Within DFT-PBEsol, NbCo2Al (P4/mmm) is found to have a density of states within about 0.2 eV of the Fermi level of 0.735 states/eV per atom, a mean Fermi velocity of 3.799 10⁵ m/s, a shear modulus (Hill average) of 100.3 GPa, a Young's modulus (Hill average) of 259.8 GPa, an elastic constant C11 of 335.0 GPa and an elastic constant C12 of 135.8 GPa. Bi2FeO6Sr (R3) (up-up-down spin configuration) was studied in AM05, where its magnetic moment equals 0.13 μB/atom. Experimentally, unstrained MnAlGe (P4/nmm) has a = 3.914, c = 5.933 Å (diffraction). Experimentally, unstrained MnAlGe (tetragonal, P4/nmm) has a density of 5.65 g/cm³. Within DFT-PBEsol, C38-type manganese aluminum germanide (ε_biax = -0.75% in the (001) plane) is found to have a lattice constant a of 3.819 Å, a lattice constant c of 5.853 Å, a density of 6.012 g/cm³, a mean distance to the nearest neighbour of 2.504 Å, a shortest distance from Al to its first shell of neighbours of 2.519 Å and a longest distance from Al to its first shell of neighbours of 2.703 Å. Within PET-OMat-S (machine-learned potential), Y2PdMn3Ga4 (P-4m2) is found to have a volume of 18.3 Å³/atom. BiCa2O6Ta (Amm2) was studied in MS2, where its calculated smallest direct gap equals 3.497 eV. Within DFT (r2SCAN), Ca3O6S (R-3) (lattice parameters set to Ca3SeO6 values) is found to have an electron effective mass of 0.54 m_e. CGe3Pb4 (P3m1) was studied in DFT-PBEsol, where its formation energy equals 0.60 eV/atom. BaCuF6Ni (C2) was studied in DFT-PBEsol, where its onset of strong absorption (10 per μm) equals 4.999 eV, its reflectance at 589 nm equals 4.909 %, its refractive index at 589 nm equals 1.569, its extinction coefficient at 589 nm equals 0.026, its refractive index at 193 nm equals 1.666 and its extinction coefficient at 193 nm equals 0.188. Within DFT (r2SCAN), pyrite-type N2Si (-1.2% uniaxial strain parallel to [001]) is found to have an energy relative to the unstrained cell of 2.610 meV/atom and a uniaxial stress, positive in tension of -9.289 GPa. AgBr3Rb (I4/m) (+2% uniaxial strain parallel to [100]) was studied in DFT-PBEsol, where its density of states within about 0.2 eV of the Fermi level equals 0.220 states/eV per atom, its energy relative to the unstrained cell equals -0.038 meV/atom and its uniaxial stress, positive in tension equals 0.192 GPa. AlHfPdPt (F-43m) was studied in DFT-PBEsol, where its density of states within about 0.2 eV of the Fermi level equals 0.536 states/eV per atom and its mean Fermi velocity equals 5.081 10⁵ m/s. Within r²SCAN+rVV10, AlCu6Ni (P4/mmm) is found to have a density of states within about 0.2 eV of the Fermi level of 0.402 states/eV per atom. Within DFT (r2SCAN), alpha-AgSbS2 (C2/c) (+2.4% biaxial strain in the (100) plane) is found to have a longest distance from S to its first shell of neighbours of 2.638 Å and a strain normal to the (100) plane of -2.094 %. CuMg8Pd2Pt4Zn (P2/m) was studied in DFT (LDA) (remark: doubtful: it includes the strain energy of another functional's geometry), where its formation energy equals -0.66 eV/atom. CuFeGa2Ir2Ti2 (P-4m2) was studied in MACE-MPA-0 (machine-learned potential), where its volume equals 13.7 Å³/atom. Within AM05, PbAl2ZrO6 (P4/mmm) is found to have a calculated smallest direct gap of 2.645 eV. Within PET-MAD-S 1.6 (machine-learned potential), Au6Ba2PbTl5 (Pm) is found to have a formation energy of -0.38 eV/atom. SnTi3 (Pm-3m) (+1.6% (001) biaxial strain, out-of-plane dimension fixed) was studied in HSE12s (remark: doubtful: the average over energy may be far from the value at the Fermi level itself, and can even change the other way), where its density of states within about 0.2 eV of the Fermi level equals 0.906 states/eV per atom. Measurements on RuI3 (phase not stated) find a formation enthalpy of -65.7 kJ/mol (298 K). Within r²SCAN+rVV10, RuI3 (ruthenium triiodide) (R-3) is found to have a formation energy of -0.44 eV/atom. Co3Ga (Fm-3m) was studied in BEEF-vdW, where its volume equals 11.7 Å³/atom. Within HISS, TmNiGe (P63/mmc) (on the lattice of TmAuGe) is found to have a calculated band gap of 0.00 eV. Within HISS, C32H30O8S2 (P-1) (under 2 GPa) is found to have a calculated smallest direct gap of 1.296 eV. Within DFT (r2SCAN), CdCsKPb (Ama2) (remark: without LO-TO splitting) is found to have a highest zone-center phonon of 162 cm-1. Within MACE-MPA-0 (machine-learned potential), Co4Ga3Mn (Pmmm) is found to have a formation energy of -0.26 eV/atom.